DFT results

With r²SCAN, we obtain for ζ-Fe2N-type CV₂ a V/N of 10.8 Å3/atom. When it is measured, the volume is 10.99 Å³/atom (diffraction).